Calculated properties

Calculations on YbAgSe2 in No. 19 with r2SCAN yield a lattice constant a of 4.233 Å, a lattice constant b of 6.697 Å and a lattice constant c of 13.76 Å.
Calculations on Mg2VRh5B2 in No. 127 with r2SCAN yield a lattice constant a of 9.381 Å and a lattice constant c of 2.888 Å.
Calculations on Co3Pd in No. 187 with r2SCAN yield a lattice constant a of 2.593 Å, a lattice constant c of 8.222 Å, a density of 9.824 g/cm³, a mean distance to the nearest neighbour of 2.476 Å and a mean distance from Pd to its 12 nearest neighbours of 2.622 Å.
With r2SCAN, we obtain for Sr substituting for Ba (14-fold site) in BaGe2P2 in P42mc (1 in 8) a lattice constant a of 7.648 Å, a lattice constant c of 8.517 Å, a mean distance from the doped site to its 14 nearest neighbours of 3.562 Å and a change in volume per atom of -0.583 %.
Calculations on Li3Ge in Immm with PBEsol (remark: doubtful) yield a lattice constant a of 4.380 Å, a lattice constant b of 4.382 Å, a mean distance to the nearest neighbour of 2.685 Å and a mean distance from Ge to its 8 nearest neighbours of 2.685 Å.
Calculations on BaAgSbSe3 in No. 11 with PBEsol yield a lattice constant a of 8.522 Å, a lattice constant b of 4.231 Å, a lattice constant c of 9.360 Å, a density of 6.159 g/cm³, a mean distance to the nearest neighbour of 2.814 Å and a β of the conventional cell of 105.2 °.
Calculations on Hf substituting for Zr in Zr2Ta2WC5 in C2/m (1 in 6) with r2SCAN yield a lattice constant a of 5.545 Å, a lattice constant b of 3.201 Å, a lattice constant c of 13.17 Å, a mean distance from the doped site to its 6 nearest neighbours of 2.298 Å and a change in volume per atom of -0.276 %.
With r2SCAN, we obtain for Fe substituting for In (6-fold site) in Pt2In3 in P-3m1 (5.56% Fe) a lattice constant a of 4.539 Å, a lattice constant c of 5.572 Å, a mean distance from the doped site to its 6 nearest neighbours of 2.684 Å and a change in volume per atom of -1.140 %.
With r2SCAN, we obtain for GeSi11 in No. 21 a lattice constant a of 5.460 Å, a lattice constant b of 16.38 Å and a lattice constant c of 5.460 Å.
With r2SCAN, we obtain for Re substituting for Pt in half-Heusler TiPtGe in F-43m (1 in 8) a lattice constant a of 5.963 Å, a mean distance from the doped site to its 8 nearest neighbours of 2.555 Å and a change in volume per atom of 0.696 %.
Calculations on Ru2CuCo2 in No. 8 with PBEsol yield a lattice constant a of 4.463 Å, a lattice constant b of 2.578 Å, a lattice constant c of 10.45 Å, a density of 10.71 g/cm³, a mean distance to the nearest neighbour of 2.509 Å and a mean distance from Cu to its 12 nearest neighbours of 2.579 Å.
Calculations on GeB2O3F2 in No. 8 with r2SCAN+rVV10 yield a lattice constant a of 4.415 Å, a lattice constant b of 7.647 Å, a lattice constant c of 4.522 Å, a density of 3.921 g/cm³, a mean distance to the nearest neighbour of 1.514 Å and a mean distance from Ge to its 3 nearest neighbours of 2.056 Å.
Calculations on W2Ru5Cu in Amm2 with r2SCAN yield a lattice constant a of 4.320 Å, a lattice constant b of 5.470 Å, a lattice constant c of 9.354 Å, a density of 14.07 g/cm³, a mean distance to the nearest neighbour of 2.654 Å and a mean distance from W to its 12 nearest neighbours of 2.698 Å.
With r2SCAN+D3(BJ), we obtain for BaRh2F12 in No. 2 a lattice constant a of 4.872 Å, a lattice constant b of 4.934 Å, a lattice constant c of 8.817 Å, a density of 4.620 g/cm³, a mean distance to the nearest neighbour of 1.921 Å and a mean spacing of the layers of 8.607 Å.
With r2SCAN, we obtain for TiAgZnIn in P4mm a lattice constant a of 2.994 Å and a lattice constant c of 7.734 Å.
With r2SCAN, we obtain for aluminum-site iron (Fe_Al) in Ca3AlO in No. 221 (x_Fe = 25%) a lattice constant a of 4.823 Å, a mean distance from the doped site to its 12 nearest neighbours of 3.434 Å and a change in volume per atom of -0.040 %.
With r2SCAN, we obtain for ZnIn2MnO6 in No. 146 a lattice constant a of 5.263 Å and a lattice constant c of 13.86 Å.
With PBEsol, we obtain for Fe substituting for V in NbV2Ga2 in P4/mbm (1 in 12) a lattice constant a of 6.793 Å, a lattice constant c of 3.150 Å, a mean distance from the doped site to its 6 nearest neighbours of 2.485 Å and a change in volume per atom of -0.554 %.
Calculations on antimony-site gallium (Ga_Sb) in Pd5Cu2Sb in No. 69 (1/4 substitution) with r2SCAN yield a lattice constant a of 9.156 Å, a lattice constant b of 9.154 Å, a lattice constant c of 11.36 Å, a mean distance from the doped site to its 10 nearest neighbours of 2.644 Å and a change in volume per atom of -1.388 %.
Calculations on tantalum-site niobium (Nb_Ta) in TaPd5Al in No. 123 (1/4 substitution) with r2SCAN yield a lattice constant a of 3.985 Å, a lattice constant c of 6.869 Å, a mean distance from the doped site to its 12 nearest neighbours of 2.785 Å and a change in volume per atom of 0.038 %.
Calculations on KYSiS4 in No. 4 with r2SCAN yield a lattice constant a of 6.410 Å, a lattice constant b of 6.620 Å and a lattice constant c of 8.591 Å.
Calculations on oxygen-site phosphorus (P_O) (site 4 of 4) in Ba3Sr4O7 in No. 71 (1/14 substitution) with HSE06 yield a lattice constant a of 3.821 Å, a lattice constant b of 5.353 Å, a lattice constant c of 27.18 Å, a mean distance from the doped site to its 6 nearest neighbours of 2.956 Å and a change in volume per atom of 5.122 %.
Calculations on gallium-site zinc (Zn_Ga) in LaRhGa in No. 129 (1/8 substitution) with r2SCAN yield a lattice constant a of 4.356 Å, a lattice constant c of 7.127 Å, a mean distance from the doped site to its 4 nearest neighbours of 2.590 Å and a change in volume per atom of 0.117 %.
Calculations on Ti substituting for Ta in Ta2CoAl3 in R-3m (1 in 8) with r2SCAN yield a lattice constant a of 5.061 Å, a lattice constant c of 11.79 Å, a mean distance from the doped site to its 16 nearest neighbours of 2.954 Å and a change in volume per atom of 0.034 %.
When InGaO3 (P63/mmc) is measured, a = 3.31, c = 12.039 Å (database record of J. Inorg. Nucl. Chem. 30). With HSE06, we obtain for hexagonal InGaO3 in No. 194 a lattice constant a of 3.317 Å and a lattice constant c of 12.04 Å.
Calculations on CsYbI3 in Pnma with r2SCAN yield a lattice constant a of 8.734 Å, a lattice constant b of 12.31 Å, a lattice constant c of 8.527 Å, a density of 4.976 g/cm³, a mean distance to the nearest neighbour of 3.272 Å and a shortest distance between two atoms of 3.115 Å.
Calculations on Mg substituting for Bi (site 2 of 2) in Bi4V2O11 in P-1 (1 in 8) with HSE06 yield a lattice constant a of 5.694 Å, a lattice constant b of 5.661 Å, a lattice constant c of 8.133 Å, a mean distance from the doped site to its 7 nearest neighbours of 2.346 Å and a change in volume per atom of -4.734 %.
With PBEsol, we obtain for CaCuBi in No. 62 a lattice constant a of 7.602 Å, a lattice constant b of 4.616 Å and a lattice constant c of 7.875 Å.
With r2SCAN, we obtain for zinc-site copper (Cu_Zn) in defect chalcopyrite zinc gallium selenide (1/5 substitution) a lattice constant a of 5.567 Å, a lattice constant c of 10.87 Å, a mean distance from the doped site to its 4 nearest neighbours of 2.408 Å and a change in volume per atom of -0.607 %.
Calculations on copper-site silver (Ag_Cu) (site 1 of 2) in NiCu6Zn in No. 123 (1/24 substitution) with r2SCAN yield a lattice constant a of 5.108 Å, a lattice constant c of 3.587 Å, a mean distance from the doped site to its 12 nearest neighbours of 2.606 Å and a change in volume per atom of 1.689 %.
With r2SCAN, we obtain for Zr2Nb2CN in No. 99 a lattice constant a of 3.151 Å and a lattice constant c of 9.157 Å.
With r2SCAN, we obtain for nitrogen-site arsenic (As_N) in molybdenum dinitride in No. 187 (1/36 substitution) a lattice constant a of 2.926 Å, a lattice constant c of 3.918 Å, a mean distance from the doped site to its nearest neighbour of 1.686 Å and a change in volume per atom of 2.503 %.